Computed values

With optB88-vdW, we obtain for In3MgBa2 [#8] (under 0.5 GPa) a calculated band gap Eg of 0.00 eV.

Calculations on Hf2SnSiO8 [#65] (constrained to the SnGe2SiO8 lattice) with HSE06 hybrid DFT yield a calculated band gap Eg of 4.18 eV.

With r2SCAN meta-GGA, we obtain for Ga7P2As5 [#160] a calculated band gap Eg of 1.24 eV.

With GW (G0W0 from PBEsol), we obtain for HfSc2CaO6 [#148] a calculated band gap Eg of 6.67 eV.

With WC, we obtain for 2H-silicon carbide [#186] a calculated band gap Eg of 2.16 eV. Experiment gives SiC (P63mc) a band gap of 3.2 eV (2H).

With optB88-vdW, we obtain for tantalum arsenide (TaAs) [#109] (under 4 GPa) a calculated band gap Eg of 0.00 eV.

With HSE06 hybrid DFT, we obtain for Cu2Zr2Si2AsP [#99] a calculated band gap Eg of 0.00 eV.

With r2SCAN+SOC, we obtain for AuHfSc2 [#123] (constrained to the Sc2HfCu lattice) a calculated band gap Eg of 0.00 eV.

Calculations on NaZnAsO4 [I-4] with HSEsol yield a calculated band gap Eg of 4.89 eV.

Calculations on CuRh2Ir2 [#8] with AM05 yield a calculated band gap Eg of 0.00 eV.

With HSE06 hybrid DFT, we obtain for In3AlP4 [#215] (uniaxial strain ∥ [111]: -3%, transverse dimensions constant) a calculated band gap Eg of 2.10 eV. In the lab, In3AlP4 (alloy, P63mc) shows a band gap of 2.05 eV (nanostructure, 300 K, cathodoluminescence).

With HSE06 hybrid DFT, we obtain for Sr2PdH4 [I4/mmm] a calculated band gap Eg of 1.29 eV.

Calculations on Cd3SSeTe [#156] with HSE06 hybrid DFT yield a calculated band gap Eg of 0.90 eV.

Calculations on magnesium aluminate spinel with HSE06 hybrid DFT yield a calculated band gap Eg of 7.21 eV.

With HSEsol, we obtain for Zn2Ru3Si [#10] a calculated band gap Eg of 0.00 eV.

With r2SCAN meta-GGA, we obtain for BiAlSr2O6 [#87] a calculated band gap Eg of 1.30 eV.

With r2SCAN meta-GGA, we obtain for HfTa2Cu [P4/mmm] a calculated band gap Eg of 0.00 eV.

With HSE06 hybrid DFT, we obtain for Sc2BaTe4 [#66] a calculated band gap Eg of 2.36 eV.

Calculations on Pd3NiCo4Si4 [#121] with HSE12 yield a calculated band gap Eg of 0.00 eV.

Calculations on Cd2Br3Cl3 [#5] with DSH yield a calculated band gap Eg of 5.64 eV.

Calculations on ScO2 [P-1] (+2% uniaxial strain along [001]) with HSE03 yield a calculated band gap Eg of 0.00 eV.

With r2SCAN+rVV10+SOC, we obtain for In2S2Se [#166] a calculated band gap Eg of 0.65 eV.

Calculations on InCdTi10 [#12] (-1% uniaxial strain parallel to [100]) with GGA-PBEsol yield a calculated band gap Eg of 0.00 eV.

Calculations on Pd3Sc2Mg [#123] (+1.2% uniaxial strain parallel to [110]) with TPSS yield a calculated band gap Eg of 0.00 eV.

Calculations on Rb2AuCuSe2 [C2/m] with DD-r2SCANH yield a calculated band gap Eg of 3.11 eV.

With HISS, we obtain for GaKTe2 [#140] a calculated band gap Eg of 1.73 eV.

With r2SCAN+rVV10, we obtain for Ge3Sn2S5Se5 [#156] (remark: doubtful: the gap is so narrow that the bands may be crossed or inverted) a calculated band gap Eg of 0.12 eV.

Calculations on Cd2BeTe3 [#156] (-2.4% isotropic strain within the (0001) plane) with r2SCAN meta-GGA yield a calculated band gap Eg of 1.40 eV.

Calculations on Al4NAs2Sb [I-42m] (at 0.5 GPa) with PBEsol+D3 yield a calculated band gap Eg of 0.69 eV.

Calculations on Ga2In3AgS4Se4 [#81] with DD-PBE0 yield a calculated band gap Eg of 1.36 eV.

With HSE06+D3(BJ), we obtain for vanadium ditelluride (VTe2) [#164] (shear strain of +3.6% between the [1-100] and [0001] directions) a calculated band gap Eg of 0.00 eV.

Calculations on HfSn4S4Se6 [#156] with rVV10 yield a calculated band gap Eg of 0.49 eV.